DFT results

KAg3Se2 [C2/m] / MACE-MPA-0 (machine-learned potential) / V/N 25 Å^3/atom; vs measured: volume 23.98 Å³/atom (diffraction)